Calculated properties

| Formula | Symmetry | Case | Theory | Theoretical VBM–CBM gap [eV] | measured |
|---|---|---|---|---|---|
| BrGeI | P3m1 | superlattice with 1/1 periodicity | GLLB-SC | 3.39 | - |
| V4MnCrAl2 | P-4m2 | 1 + 1 superlattice | LDA | 0.00 | - |
| 3R-niobium(IV) selenide | - | - | HSE12 | 0.00 | NbSe2 (P63/mmc): band gap = 0 eV (a metal, no gap) |
| RhZr₂ | I4/mmm | - | SOGGA | 0.00 | RhZr2 (CuAl2 type): band gap = 0 eV (a metal, no gap) |
| HfIrTi | Imma | - | r2SCAN | 0.00 | - |
| Sr2Pt6BC | P4mm | 1 + 1 superlattice | r2SCAN | 0.00 | - |
| HfHgNi₄ | F-43m | - | LDA | 0.00 | - |
| FeHfNiZr | Amm2 | - | HSE06 | 0.00 | - |
| AgAl | P-6m2 | superlattice with 1/1 periodicity | HSE06 | 0.00 | - |
| ordered Hf₀.₅Ti₀.₅Ag | P2₁/m | superlattice with 2/2 periodicity | r2SCAN-L | 0.00 | - |
| IrMoPt₅W | Amm2 | superlattice with 1/1 periodicity | TASK | 0.00 | - |
| Zr3Cd | Pm-3n | - | HSE12 | 0.00 | - |